When Ag5Sn (P2/m, no. 10) is calculated with HISS, the atomic volume is 18.5 A^3/atom. When CuInTiZn (Pmmm, no. 47) is calculated with PET-OMAD-S (machine-learned potential), the G_H is 47.82 GPa, the E_VRH is 125.3 GPa, the VRH Poisson's ratio is 0.310, the v_L (polycrystal) is 4.730 km s⁻¹, the isotropic aggregate V_S is 2.483 km s⁻¹ and the Debye temperature derived from elastic moduli is 330.8 K. Experimentally, unstrained CuSiO3 (dehydrated dioptase, R-3) has a band gap of 3.52 eV (powder, 300 K, UV-VIS reflectance). When copper metasilicate (Pmma, no. 51) (-0.5% equibiaxial strain in (001)) is calculated with HSE06+D3(BJ) (remark: not the ground state), the calculated band gap E_g is 3.82 eV. When Co2PtAl3 (P4/mmm) is calculated with vdW-DF3-opt2, the calculated band gap E_g is 0.00 eV.